With PBE, we obtain for a (0 1 0)-oriented surface of orthorhombic ordered Ta0.75Nb0.25 in Cmmm (7.1-Å-thick slab) a surface energy of 2.31 J/m². With LDA, we obtain for a two-dimensional structure of tetragonal CuSnO2 in P4mm (layer count 1) a formation energy of -0.93 eV per atom. Calculations on the (110) surface of zinc-blende GaP in F-43m (9.7 Å film) with HSE06@PBE yield a theoretical band gap of 1.65 eV. In experiments on bulk GaP (zincblende, F-43m), the band gap is 2.27 eV (300 K, indirect). With EAM (force field), we obtain for tetrataenite (NiFe) a volume of 10.3 Å³ per atom. Experiment gives it a volume of 11.49 Å³/atom (diffraction). With rev-vdW-DF2, we obtain for a slab cut parallel to the (11-20) plane of ZrB2 (about 8 Å thick, with hafnium in place of the outermost zirconium) a work function of 4.56 eV. With vdW-DF-C09, we obtain for the (11-20) surface of Al2PAs in P3m1 (11.9 Å film) an electron affinity of 3.79 eV. Calculations on a slab cut parallel to the (10-10) plane of TiS (with a thickness of about 8 Å) with PBE yield a lattice constant a of 3.259 Å, a lattice constant b of 6.465 Å, a mean distance to the nearest neighbour of 2.398 Å and a height between the outermost atoms of 7.535 Å. With PBE+D4, we obtain for a slab cut parallel to the (0001) plane of Ag (about 7 Å thick, with copper in place of the outermost silver) a work function of 4.51 eV. Calculations on Si substituting for Al in Ga3AlAsP2Sb in Aem2 (1 in 4) with r2SCAN+SOC (remark: doubtful: it includes the strain energy of another functional's geometry) yield a substitution energy of 2.06 eV. Calculations on a neutral silicon-site vacancy (VSi) in orthorhombic tridymite (SiO2) in C2221 (36-atom simulation cell, Si-rich chemical potentials) with r2SCAN (remark: doubtful: it includes the strain energy of another functional's geometry) yield a formation energy of 15.84 eV. With r2SCAN+D3(BJ), we obtain for In2AsBi in P4mm a volume of 27.6 Å³ per atom. Calculations on tetragonal La6In2CO in P4/mmm with PBEsol (remark: doubtful: it includes the strain energy of another functional's geometry) yield a formation energy of -0.90 eV per atom.